[N12] tetragonal Rb2CdCl2Br2 (space group I4/mmm), neutral Cu interstitial (Cu_i), periodic cell with 35 atoms: theoretical largest E_g near the Fermi energy = 1.290 eV, theoretical gap between the highest occupied and lowest unoccupied levels = 0.000 eV
[HSE06 hybrid DFT] scheelite-type BaMoO4, Ni substitutional on Mo (NiMo), 1 of 4 replaced: theoretical largest E_g near the Fermi energy = 1.785 eV, theoretical gap between the highest occupied and lowest unoccupied levels = 1.785 eV, net spin magnetisation per cell = 4 Bohr magnetons, max. atomic spin moment m_s = 1.205 Bohr magnetons; vs experimental value: BaMoO4 (I41/a): optical gap = 4.43 eV (at an unstated temperature, by optical absorption, on a single crystal)